Computed values

With rev-vdW-DF2, we obtain for t-Se (+3% biaxial strain in the (0001) plane) a calculated smallest direct gap of 0.807 eV. Experiment gives unstrained Se (P3221) a smallest direct gap of 1.95 eV (at an unstated temperature).
Calculations on Zr<sub>2</sub>HfS<sub>2</sub>Se<sub>4</sub> in #156 (at 3 GPa) with HISS yield a calculated smallest direct gap of 2.005 eV.
With DFT (PBEsol), we obtain for PdCsI<sub>3</sub> in #12 a calculated smallest direct gap of 1.080 eV.
With hybrid DFT (HSE06), we obtain for GeSi5 in P3m1 (-2.25% biaxial strain in the (0001) plane, other dimensions held) a calculated smallest direct gap of 2.345 eV.
Calculations on Al<sub>2</sub>SrTe<sub>4</sub> in #125 (-1% biaxial strain in the (110) plane) with hybrid DFT (HSE06) yield a calculated smallest direct gap of 2.113 eV.
Calculations on CaMg3P2N6 in P1 with hybrid DFT (HSE06) yield a calculated smallest direct gap of 5.306 eV.
With DFT (LDA), we obtain for AlIn<sub>2</sub>P<sub>2</sub>As in #156 (+1% biaxial strain in the (0001) plane) a calculated smallest direct gap of 0.701 eV.
With hybrid DFT (HSE06), we obtain for ScNaS<sub>2</sub> in #160 a calculated smallest direct gap of 3.687 eV.
With GLLB-SC, we obtain for SrS3 in Aea2 (on the lattice of BaS3) a calculated smallest direct gap of 2.570 eV.
With DFT (LDA), we obtain for Ca<sub>2</sub>P<sub>2</sub>O<sub>7</sub> in #12 a calculated smallest direct gap of 5.371 eV.
With hybrid DFT (HSE06), we obtain for Y<sub>2</sub>GaInN<sub>4</sub> in #160 (+2.4% uniaxial strain along [11-20]) a calculated smallest direct gap of 1.633 eV.
With hybrid DFT (HSE06), we obtain for AlGa<sub>3</sub>N<sub>3</sub>Sb in #8 (+2.4% biaxial strain in the (001) plane, other dimensions held) (remark: doubtful) a calculated smallest direct gap of 0.602 eV.
With GW (G0W0 from r²SCAN), we obtain for Au<sub>2</sub>CaSiSTe<sub>3</sub> in #8 a calculated smallest direct gap of 1.359 eV.
Calculations on AuBiOSe in P4/nmm (on the lattice of AgBiOSe) with r²SCANh yield a calculated smallest direct gap of 1.099 eV.
With vdW-DF2, we obtain for PdSrH<sub>4</sub> in #71 (+3% shear strain between [001] and [100]) a calculated smallest direct gap of 2.254 eV.
With evGW0@r²SCAN, we obtain for alpha-PbO2-type MgF<sub>2</sub> a calculated smallest direct gap of 12.57 eV. As measured, MgF2 (P42/mnm) has an optical gap of 11.8 eV (single crystal, approximate one-photon absorption edge).
With hybrid DFT (HSE06), we obtain for Mg<sub>3</sub>N<sub>2</sub> in #167 (-1% uniaxial strain along [0001]) a calculated smallest direct gap of 2.344 eV. In the lab, unstrained Mg3N2 (Ia-3) shows a band gap of 2.8 eV.
With r²SCANh, we obtain for NbTaSr<sub>2</sub>F<sub>14</sub> in #6 a calculated smallest direct gap of 6.546 eV.
With DFT (PBEsol), we obtain for tetragonal Mg4CsPAs2 in P4/mmm (under biaxial strain of +1% in the (100) plane) a calculated smallest direct gap of 1.247 eV.
Calculations on Al<sub>4</sub>InN<sub>2</sub>P<sub>3</sub> in #160 with hybrid DFT (HSE06) yield a calculated smallest direct gap of 0.605 eV and a hole mass (harmonic mean over directions) of 0.354 m_e.
With vdW-DF3-opt1, we obtain for Hf<sub>2</sub>N<sub>2</sub>O in #139 a calculated smallest direct gap of 2.271 eV.
With GW (G0W0 from r²SCAN), we obtain for ordered Rb<sub>0.8</sub>K<sub>0.2</sub>H in #166 a calculated smallest direct gap of 5.466 eV.
Calculations on AuRb<sub>3</sub>I<sub>2</sub> in #139 with DD-r²SCANH yield a calculated smallest direct gap of 4.850 eV.
Calculations on Tl2ZrF6 in P-3m1 (+1% biaxial strain in the (0001) plane) with hybrid DFT (HSE06) yield a calculated smallest direct gap of 6.316 eV.
Calculations on Rb<sub>4</sub>HCl<sub>3</sub> in #65 (at 8 GPa) with hybrid DFT (HSE06) yield a calculated smallest direct gap of 5.369 eV.
With DFT (r2SCAN), we obtain for Al<sub>2</sub>AuAgO<sub>4</sub> in #187 a calculated smallest direct gap of 2.216 eV.
With DFT (PBEsol), we obtain for SrZrP2O8 in C2/m a calculated smallest direct gap of 4.121 eV.
With evGW0@PBEsol, we obtain for Cu<sub>2</sub>CaSe<sub>2</sub> in #164 a calculated smallest direct gap of 1.340 eV.
With hybrid DFT (HSE06), we obtain for NaSbSe2 in R-3m a calculated smallest direct gap of 1.454 eV. In the lab, NaSbSe2 (Fm-3m) shows a band gap of 1.3 eV (298 K, approximate).
With DD-r²SCANH, we obtain for CdCa<sub>3</sub>O<sub>4</sub> in #47 (-1.5% biaxial strain in the (001) plane, other dimensions held) a calculated smallest direct gap of 5.598 eV.
With LAK, we obtain for Sn<sub>2</sub>Be<sub>2</sub>P<sub>3</sub>Sb in #5 a calculated smallest direct gap of 1.072 eV.
Calculations on Cd<sub>2</sub>Hg<sub>2</sub>MgS<sub>5</sub> in #44 with DD-PBE0 yield a calculated smallest direct gap of 1.603 eV.